{"compound": "Ni3PO4F3", "space_group": "R3", "method": "PBE+U", "volume [Å^3/atom]": 15}
{"compound": "WGeSi", "space_group": "I4mm", "system": "-3% biaxial strain in the (001) plane", "method": "PBEsol", "volume [Å^3/atom]": 13}
{"compound": "lutetium(III) fluoride", "space_group": "No. 164", "method": "PET-OMat-S+D3(BJ) (machine-learned potential)", "volume [Å^3/atom]": 14}
{"compound": "ordered Ga₀.₂₅Al₀.₇₅N", "space_group": "No. 156", "system": "+1.5% isotropic strain within the (0001) plane", "method": "PW91", "volume [Å^3/atom]": 11}
{"compound": "CdZnSn2Sb4", "space_group": "Ama2", "method": "MACE-MPA-0 (machine-learned potential)", "volume [Å^3/atom]": 34}
{"compound": "Al₄Cu₁₁Ag", "space_group": "No. 115", "system": "+1% isotropic strain within the (001) plane", "method": "PBE", "volume [Å^3/atom]": 13}
{"compound": "TiSi₃O₈", "space_group": "No. 12", "method": "revTPSS", "volume [Å^3/atom]": 9}
{"compound": "rubidium aluminate", "space_group": "No. 227", "system": "+1.5% isotropic strain within the (110) plane", "experiment": "unstrained RbAlO2 (Fd-3m): volume 15.47 Å³/atom (diffraction)", "method": "PBE", "volume [Å^3/atom]": 17}
{"compound": "Co₃MnB₄O₁₂", "space_group": "No. 148", "method": "PBE+U", "volume [Å^3/atom]": 9}
{"compound": "Pd₂TiTaSi₄", "space_group": "No. 6", "method": "PBE", "volume [Å^3/atom]": 15}
{"compound": "AgSbSe2", "space_group": "P3m1", "method": "PBE", "volume [Å^3/atom]": 31}
{"compound": "diniobium pentoxide", "space_group": "No. 25", "system": "+0.5% isotropic strain within the (010) plane", "experiment": "unstrained Nb2O5 (C2/c): volume 11.91 Å³/atom (diffraction)", "method": "PBEsol", "volume [Å^3/atom]": 12}